First-principles data

HSE06@PBE gives an atomically thin sheet of GaInSe2 [P-3m1, no. 164] (3-layer) a calculated band gap of 1.43 eV.
HSE06@PBE gives neutral antisite arsenic on the antimony sublattice in GaBAsSb [R3m, no. 160] (supercell size: 28 atoms) a calculated maximum gap around the Fermi energy of 1.299 eV and a calculated HOMO-LUMO energy gap ΔE_HL of 1.299 eV.
GGA-PBE predicts that a (001) film of HfC (about 12 Å thick) has a density of states N(E) averaged over approximately E_F ± 0.2 eV of 0.144 states/eV per atom.
r2SCAN+rVV10 gives lead substituting for arsenic (next to 6 Te) in As2Te3 [C2/m, no. 12] (1/12 substitution) a ΔE_sub of -0.18 eV.
PBE+D3 gives antimony substituting for tellurium in Ga2TeSe [P-6m2, no. 187] (1/8 substitution) (remark: doubtful) a net spin magnetization integrated over the cell of 0.000 μ_B and a largest local magnetic moment (spin contribution) of 0.000 μ_B.
rev-vdW-DF2 gives In substituting for Mo (next to 6 S) in TaMo3S5Se3 [P3m1] (11.1% In) (remark: doubtful: differences from other cells or methods may come from unequal k-meshes, smearings or other settings) a net spin magnetization integrated over the cell of 0.261 μ_B.
LAK predicts that Cd2PbSeTe2 [Cm, no. 8] has a calculated band gap of 1.58 eV.
HSE06 gives calcite-type GaBO3 a calculated maximum gap around the Fermi energy of 6.257 eV and a calculated HOMO-LUMO energy gap ΔE_HL of 6.257 eV.
GGA-PBEsol gives manganese substituting for molybdenum in MoWN2 [P3m1, no. 156] (25% Mn doping) (remark: doubtful) a lattice constant a of 3.031 Å, a cell length c of 5.723 Å, a mean distance between the dopant and its 4 nearest neighbours of 1.806 Å and a change in average atomic volume of -1.210 %.
PET-OMat-S (machine-learned potential) gives NiCo5Fe6 [Cmmm, no. 65] a formation enthalpy of -0.03 eV atom⁻¹.
GGA-PBE gives In2Ga3AsSb4 [Cm, no. 8] a calculated band gap of 0.00 eV.
GGA-PBEsol predicts that MnP-type PtSi has a volume of 14.9 Å³/atom. Measurements on it find a volume of 14.95 Å³/atom (diffraction).
PBE+D3(BJ) predicts that HfSSe [P3m1, no. 156] has a formation enthalpy of -1.52 eV atom⁻¹.
LDA (VWN) predicts that a slab model of the (001) surface of MnP (t ≈ 9 Å, outermost P atoms replaced with As) (remark: doubtful: the cells may be in different spin or electronic states, so their differences needn't come from the stated change) has a density of states N(E) averaged over approximately E_F ± 0.2 eV of 0.793 states/eV per atom, a DOS spin polarization near E_F of -18.04 % and a largest local magnetic moment (spin contribution) of 1.744 μ_B.
rev-vdW-DF2 gives a neutral Se vacancy in ZrSSe [P3m1] (27-atom cell) an average outward displacement of the defect's nearest neighbors of 0.305 Å and a maximum change in position of a host atom of 0.305 Å.
GGA-PBEsol gives neutral interstitial boron in Nb3ZrC4 [R-3m, no. 166] (supercell size: 32 atoms) a density of states N(E) averaged over approximately E_F ± 0.4 eV of 0.317 states/eV per atom.